First-principles data

compound, space group, system, method, calculated VBM–CBM gap [eV], experiment
Cd2SiGeN4, P2221, 2 + 2 superlattice, RS-DDH, 2.6, -
SrY2Se2S2, P2, 2 + 2 superlattice, HSE06, 2.2, -
AlTe (aluminum monotelluride), No. 194, -, HSE06, 0.0, -
LaNbO4, Cmc21, -, WC, 2.9, "LaNbO4 (monoclinic fergusonite, C2/c): band gap = 4.35 eV (powder, UV-vis diffuse reflectance)"